Q: What does HSE06 give for CsAu3Se2 [P-3m1]?
A: The V/N is 34 Å3/atom.
Experiment gives it a volume of 29.64 Å³/atom (diffraction).

Q: What does HSE06 give for MgZr4Zn [P4/mmm]?
A: The V/N is 22 Å3/atom.

Q: What does MS1 give for KLi2F3 [No. 139]?
A: The V/N is 12 Å3/atom.

Task: estimate the r2SCAN+D4 result for BaAl2Se4 [No. 40].
Answer: V/N 30 Å3/atom

Q: What does PET-MAD-S 1.6 (machine-learned potential) give for K2AgPO4 [No. 121]?
A: The V/N is 17 Å3/atom.

Task: estimate the PET-OMat-S (machine-learned potential) result for LiYAuAl [No. 216].
Answer: V/N 19 Å3/atom

Q: What does PBEsol give for CaSc2ZrO6 [No. 148]?
A: The V/N is 13 Å3/atom.

Q: What does WC give for LaNiSi [No. 109]?
A: The V/N is 20 Å3/atom.

Task: estimate the r2SCAN result for LaTaO4 [No. 36].
Answer: V/N 14 Å3/atom
As measured, it has a volume of 13.70 Å³/atom (diffraction).

Q: What does HSE06 give for La2BiO2 [No. 139]?
A: The V/N is 24 Å3/atom.

Q: What does r2SCAN give for Al2STe2 [No. 109]?
A: The V/N is 34 Å3/atom.

Q: What does HSE06 give for Ag2SiTe3 [Cm]?
A: The V/N is 31 Å3/atom.

Q: What does HSE06 give for SrCdBiF [No. 129]?
A: The V/N is 25 Å3/atom.

Task: estimate the HSE12s result for Sr2ScO4 [No. 139].
Answer: V/N 15 Å3/atom

Task: estimate the rev-vdW-DF2+U result for KCoO2 [No. 129] (remark: not the ground state).
Answer: V/N 14 Å3/atom
In experiments on it, the volume is 14.36 Å³/atom (diffraction).

Q: What does rVV10 give for SnPtS2SeTe [No. 8]?
A: The V/N is 24 Å3/atom.

Q: What does HSE06 give for HfNb3CN3 [No. 221]?
A: The V/N is 11 Å3/atom.

Q: What does MACE-MPA-0 (machine-learned potential) give for KHTe [No. 11]?
A: The V/N is 31 Å3/atom.

Task: estimate the rVV10 result for Sb6S3Se2Te4 [No. 8].
Answer: V/N 30 Å3/atom

Task: estimate the SevenNet-0+D3(BJ) (machine-learned potential) result for Cs4H4TeSSe2 [Cm].
Answer: V/N 32 Å3/atom

Task: estimate the PBEsol result for CdHg2Te3 [Cmc21].
Answer: V/N 34 Å3/atom

Q: What does MS2 give for Zr2CO [No. 123]?
A: The V/N is 12 Å3/atom.

Q: What does PBEsol give for CaNiO2 [Cmcm]?
A: The V/N is 12 Å3/atom.

Q: What does PBEsol give for NbIr2Ga [No. 139]?
A: The V/N is 15 Å3/atom.